First-principles data

[PET-OMat-S (machine-learned potential)] CdHfNSb in P3m1: formation energy = -0.01 eV atom⁻¹
[PET-OMat-S (machine-learned potential)] ordered In0.4Al0.6Bi in R3m, no. 160: G_Hill = 16.62 GPa, E_Hill = 42.81 GPa, νH = 0.288, longitudinal sound speed in the polycrystalline material = 2.997 km s⁻¹, polycrystalline transverse sound velocity = 1.635 km s⁻¹, Debye temperature derived from elastic moduli = 164.1 K
[PET-MAD-S 1.6 (machine-learned potential)] Ti2RuFeO6 (titanium ruthenium iron oxide) in R3, no. 146, uniaxial strain ∥ [11-20]: -2.25%: V/N = 9.8 Å³/atom
[DFT (LDA)] ordered Rb0.5Na0.5PbF3 in P4/mmm, no. 123: lowest Γ-point phonon frequency excluding acoustic modes (imaginary reported as negative) = -115.7 cm⁻¹
[DFT-PBEsol] SrCd2As2 (strontium cadmium arsenide) in P-3m1, no. 164: V/N = 25.1 Å³/atom
[RPBE+D3] Al4P3As in Amm2: conduction-band effective mass = 0.31 mₑ
[PBE+D3(BJ)] ZrWSe2Te2 in P3m1: V/N = 23.9 Å³/atom
[DFT-PBEsol] ordered Ta0.6Nb0.4N in Amm2, no. 38: density of states within about 0.2 eV of the Fermi energy = 0.066 states/eV per atom
[DFT-r2SCAN] InLiO (indium lithium oxide) in C2/m, no. 12: density of states within about 0.4 eV of the Fermi energy = 0.117 states/eV per atom
[DFT-PBEsol] TaNbVN3 (tantalum niobium vanadium nitride) in P-6, no. 174, +2% biaxial strain parallel to (11-20): energy relative to the unstrained structure = 14.55 meV atom⁻¹, average in-plane normal stress (+ tensile, − compressive) = 10.97 GPa
[DFT (LDA)] TiSSe, sheet: density of states within about 0.2 eV of the Fermi energy = 0.251 states/eV per atom
[PET-OMat-S (machine-learned potential)] Ta3VO10 in Pm: V/N = 13.8 Å³/atom
[MACE-MPA-0 (machine-learned potential)] Sr2TiSnO6 (strontium titanium tin oxide) in P4/mmm, no. 123: V/N = 13.0 Å³/atom
[DFT (LDA)] Nb2W3C2N3 in Pm, +2% biaxial strain in the (010) plane: density of states within about 0.2 eV of the Fermi energy = 0.168 states/eV per atom, average in-plane normal stress (+ tensile, − compressive) = 15.71 GPa
[DFT-PBE] SrY2SnO6 (strontium yttrium tin oxide) in R32, no. 155, using the SrBi2SnO6 cell parameters: calculated Eg (direct) = 1.479 eV
[DFT-PBEsol] ordered Sn0.5Ge0.5S0.5Se0.5, freestanding sheet, uniaxially strained by +2% along a shortest lattice vector: CBM depth below vacuum = 3.76 eV
[B3PW91] 1T-HfSe2, [11-20]–[0001] shear strain: +2.25%: calculated Eg (direct) = 2.548 eV; vs experimental value: unstrained HfSe2 (1T, P-3m1): smallest direct gap = 2.02 eV (reflectivity)
[DFT (LDA)] CdI2 in R-3m, at 3 GPa: V/N = 31.0 Å³/atom; vs experimental value: CdI2 (P3m1) at ambient pressure: volume = 35.48 Å³/atom (diffraction)
[DFT-PBEsol] TiMoN2 (titanium molybdenum nitride) in P-6m2, no. 187, at 4 GPa: mean magnitude of the group velocity on the Fermi surface = 2.733 10⁵ m/s
[PET-OMat-S (machine-learned potential)] InSb (indium antimonide) in P4/mmm, no. 123: V/N = 29.5 Å³/atom; vs experimental value: InSb (F-43m): volume = 34.12 Å³/atom (diffraction)
[DFT-PBEsol] RuO2 (ruthenium oxide) in I41/amd, no. 141: formation energy = -0.91 eV atom⁻¹; vs experimental value: RuO2 (tetragonal, P42/mnm): formation enthalpy = -305 kJ/mol (298 K)
[MACE-MPA-0 (machine-learned potential)] RuNi3Ge2Si2 in Pm, no. 6: formation energy = -0.41 eV atom⁻¹
[DFT-PBEsol] TaZrN2 (tantalum zirconium nitride) in P4/mmm, no. 123 (remark: doubtful): mean magnitude of the group velocity on the Fermi surface = 9.190 10⁵ m/s
[DFT-PBEsol] HfZr2SiO8 in P2/m, no. 10, using the HfZr2TiO8 cell parameters (remark: doubtful): reciprocal of the direction-averaged inverse hole effective mass = 0.838 mₑ